PBE0@PBE gives reidite (zirconium silicate) a calculated lowest direct bandgap of 7.268 eV.

WC predicts that cubic perovskite PbSnO3 in Pm-3m has a calculated lowest direct bandgap of 1.865 eV. Experimentally, PbSnO3 (Fd-3m) has a band gap of 2.8 eV (powder, UV-vis diffuse reflectance).

GLLB-SC gives Pb2ZrHfO6 in R3m (uniaxially strained by +0.8% along [0001]) a calculated lowest direct bandgap of 5.330 eV.

HSE06@PBE predicts that InGaAl4N6 in Cm (under biaxial strain of -1.6% in the (100) plane) has a calculated lowest direct bandgap of 3.739 eV.